DFT results

formula, space group, case, method, volume [A^3/atom], experimental value
niobium arsenide, P6₃mc, -, r2SCAN, 21.4, NbAs (I41md): volume = 17.39 Å³/atom (diffraction)
YScInN₃, P3m1, -2% uniaxial strain parallel to [0001], PET-OMAD-S (machine-learned potential), 12.5, -
Pd₂HgAg, C2/m, -, PBE, 17.3, -
ordered Si₀.₅Ge₀.₅, P-3m1, -, r2SCAN, 21.4, -
α-tin, Fd-3m, -, PET-OMAD-S (machine-learned potential), 34.8, volume = 34.19 Å³/atom (diffraction)
In₃AlGa₂P₃As₃, P31m, "P31m ordering, 67% unlike pairs", GFN1-xTB (tight binding), 24.1, -
Ga3AlP4, Pmm2, -2% uniaxial strain along [001], PBE, 20.7, -
HfGeZr₂O₈, P1, -, PET-MAD-S 1.6 (machine-learned potential), 11.2, -
W₂MoO₉, Cmmm, +0.8% (100) biaxial strain, MACE-MPA-0 (machine-learned potential), 15.8, -
InGa₄P₄Sb, R3m, -, r2SCAN, 23.0, -
InGaO₃, C2/m, -, PBEsol, 11.6, InGaO3 (P63/mmc): volume = 11.42 Å³/atom (diffraction)
wurtzite aluminum antimonide, -, +0.75% (0001) biaxial strain, MS2, 29.8, unstrained AlSb (F-43m): volume = 28.86 Å³/atom (diffraction)
lithium peroxide, P4₂/mmc, -, r2SCAN, 10.3, LiO (P63/mmc): volume = 8.37 Å³/atom (diffraction)
MgY4ScOs2, R-3m, -, PET-OMat-S (machine-learned potential), 22.5, -
Cs₂PbSnCl₆, P4/m, 4 GPa, LDA, 28.7, -
Hf₂TiMoN₄, R3m, +1.5% (11-20) biaxial strain, PBE, 11.0, -
B2 nitinol, Pm-3m, -, r2SCAN, 13.4, TiNi (P21/m): volume = 13.73 Å³/atom (diffraction)
HfVTi₂O₈, Pmm2, -, PBEsol, 9.9, -
Cs₂O₆IBr, Cm, -1% (001) biaxial strain, revPBE+D3(BJ), 20.3, -
PdNi₆Cu₂Sn₃, P-3m1, 4.5 GPa, PBE, 13.3, -
tin triphosphide, R-3m, +3% uniaxial strain parallel to [0001], PBE, 22.0, unstrained SnP3 (R-3m): volume = 20.65 Å³/atom (diffraction)
ordered Cd₀.₈₇₅Zn₀.₁₂₅Se, P3m1, -, PBEsol, 27.5, -
1T-platinum diselenide, P-3m1, -3% (0001) biaxial strain, vdW-DF-cx, 19.8, unstrained PtSe2 (P-3m1): volume = 20.18 Å³/atom (diffraction)
cubic perovskite strontium hafnate, -, -, optB88-vdW, 13.9, -
bismuth antimonate, Cmmm, -, SevenNet-l3i5+D3(BJ) (machine-learned potential), 14.3, "BiSbO4 (C2/c): volume = 12.86 Å³/atom (293 K, diffraction)"
enargite-type copper thiophosphate, -, -, r2SCAN, 17.1, volume = 17.52 Å³/atom (diffraction)
Ga₂NP, P3m1, -, PBEsol, 15.4, -
Mg₆SeTe₅, P3m1, -, MACE-MPA-0 (machine-learned potential), 33.0, -
La2Ni2In, P4/mbm, -, r2SCAN, 22.5, -
TaTi3Si4, Pmmm, -, PET-OMAD-S (machine-learned potential), 14.6, -
BaSrHf₂O₆, P4/mmm, +1.6% (110) biaxial strain, RPBE, 15.2, -
Ti₂Hf₂VN₅, I4mm, -, PET-OMat-S (machine-learned potential), 10.5, -